DFT results

half-Heusler NbFeSb
functional: GW (G0W0@LDA)
theoretical VBM–CBM gap: 0.31 eV
experiment: band gap 0.51 eV (at an unstated temperature, from high-temperature transport measurements)

CdHgSSe [P3m1]
functional: PBE0
theoretical VBM–CBM gap: 1.46 eV

C1 N2 Nb2 Ti1 [I4mm, tetragonal], under uniaxial strain of +1.6% in the [001] direction, other dimensions fixed
functional: GGA-PBE
theoretical VBM–CBM gap: 0.00 eV

Pd2 Pt3 Ru1 Si3 [Amm2, orthorhombic]
functional: WC
theoretical VBM–CBM gap: 0.00 eV

BaMg2Bi2 [P-3m1], -1.2% uniaxial strain along [0001]
functional: HSE06@PBE
theoretical VBM–CBM gap: 1.15 eV

Ge4 Ni1 Pt2 Ru1 [Pm, monoclinic], uniaxial strain ε = -1.5% along [010]
functional: GGA-PBEsol
theoretical VBM–CBM gap: 0.00 eV

Ba2 Ca1 Hf3 O9 [Cmmm, orthorhombic]
functional: r²SCAN
theoretical VBM–CBM gap: 4.24 eV

Na3AsSe3 [R3c], on the lattice of Ag3AsSe3
functional: GGA-PBEsol
theoretical VBM–CBM gap: 1.56 eV

Al1 In2 O6 Sc1 [P-6m2, hexagonal]
functional: GW (G0W0@PBE)
theoretical VBM–CBM gap: 3.50 eV

Au1 Bi1 Sr1 [P6_3/mmc, hexagonal], +1% (10-10) biaxial strain, out-of-plane dimension fixed
functional: HSE
remark: doubtful: the step to a band edge, which was taken from another method's bands, may not hold here
theoretical VBM–CBM gap: 0.00 eV

TiSi3C4 [P3m1], on the lattice of ZrSi3C4
functional: GGA-PBE
theoretical VBM–CBM gap: 1.03 eV

BiSb3Se6, sheet, +2.25% biaxial strain in its plane
functional: HSE06@PBE
theoretical VBM–CBM gap: 0.82 eV